Calculated properties

cubic AuMg7 (Im-3m, #229) by r2SCAN => volume 20.4 Å³ per atom
rhombohedral NdRbTe2 (R-3m, #166) by PBE (remark: 4f levels left out) => computed least direct gap 1.98 eV
orthorhombic FePO4 (Fddd, #70) by r2SCAN => largest atomic moment 3.76 μB, magnetisation 0.00 T, lead of parallel spins over the best other order -43 meV per magnetic atom [expt.: FePO4 (Pnma): ordered moment = 4.15 μB (for Fe, at 2 K, by neutron diffraction, on a powder)]
RaCrF4 (I4/mcm) by r2SCAN+U (remark: the magnetic order is undecided) => largest atomic moment 3.03 μB, magnetisation 0.00 T, lead of parallel spins over the best other order 0.0 meV per magnetic atom
monoclinic Na3SbF6 (C2/m, #12) by r2SCAN => formation energy -2.73 eV per atom
tetragonal HgAgCsTe2 (I-4m2, #119) by r2SCAN+rVV10 => net magnetic moment 0.00 μB per atom
monoclinic Th7B2C3 (P2/m, #10) by r2SCAN => density 10.62 g/cm³, energy above competing phases 25 meV/atom, cohesive energy 6.74 eV/atom, states at Fermi level 0.77 per eV per atom
triclinic Cl6O4F8 (P-1, #2) by r2SCAN => density 2.13 g/cm³, energy above competing phases 11 meV/atom, cohesive energy 1.87 eV/atom